DFT results

YTaO4 (space group I-4m2) by LDA -> direction-averaged hole mass mh (harmonic mean) 2.878 m_0, GH 29.62 GPa, VRH-averaged elastic modulus E 84.27 GPa, elastic constant C11 370.9 GPa, elastic constant C12 99.05 GPa [observed: YTaO4 (P2/c): Young's modulus = 182 GPa (film, nanoindentation)]
Rb3K3Te2SSe3 (space group R3) by LDA -> direction-averaged hole mass mh (harmonic mean) 1.472 m_0